Simulation summary

MACE-MPA-0 (machine-learned potential) predicts that VNiSi (F-43m) (+4.5% biaxial strain in the (111) plane) has a volume per atom of 14.5 Å³/atom.

WC gives gallium nitride (GaN) a volume per atom of 11.4 Å³/atom. In experiments on it, the volume is 11.52 Å³/atom (diffraction).